Simulation summary

Within r2SCAN, Y2GaIrW2O12 (Pc, monoclinic) is found to have a total magnetic moment per atom of 0.00 μB/atom.
Within r2SCAN, a (131)-oriented Zr2MoC3 surface (C2/m, monoclinic) is found to have a surface formation energy of 1.40 J/m².
Ni27Os2O30 (P-1, triclinic) was studied in r²SCAN+U, where its total magnetic moment per atom equals 0.03 μB/atom.
Within r2SCAN, SnSe2 (Pna21) is found to have a mean atomic volume of 32.2 Å³/atom. Measurements on SnSe2 (P-3m1) find a volume of 25.64 Å³/atom (diffraction).